Simulation summary

At the HSE level, KCuZrS3 (potassium copper zirconium sulfide) [Cmcm, #63] shows a calculated band gap of 1.47 eV. As measured, it has an optical gap of 1.4 eV (at an unstated temperature, by diffuse reflectance, on a powder).
According to r²SCAN, Zr3C2 (zirconium carbide) [Fddd, #70] has a formation energy of -0.89 eV per atom.
According to HSE, Tl3AsO4 [P63] has a calculated least direct gap of 3.58 eV.
At the r2SCAN+U level, NiCo2O3 (nickel cobalt oxide) [P-3m1, #164] shows a volume of 9.5 Å³ per atom.
According to r²SCAN, type-a potassium trifluorocuprate(II) has a largest atomic moment of 0.73 μB, a magnetisation of 0.00 T and a lead of parallel spins over the best other order of -51.9 meV per magnetic atom. Measurements on KCuF3 (I4/mcm) find an ordered moment of 0.49 μB (for Cu, neutron diffraction).
According to diffusion Monte Carlo on cohesion (with LDA's fixed nodes), magnesium heptaboride [Imma, #74] has a cohesive energy by diffusion Monte Carlo of 5.61 eV per atom.
According to GGA-PBE, α-anhydrous cadmium sulfate has a formation energy of -1.34 eV per atom. As measured, it has a formation enthalpy of -933.4 kJ/mol, or -1.612 eV/atom (single crystal, 298 K).
According to r²SCAN, Ta3GaC2 (tantalum gallium carbide) [P-3m1, #164] has a calculated band gap of 0.00 eV.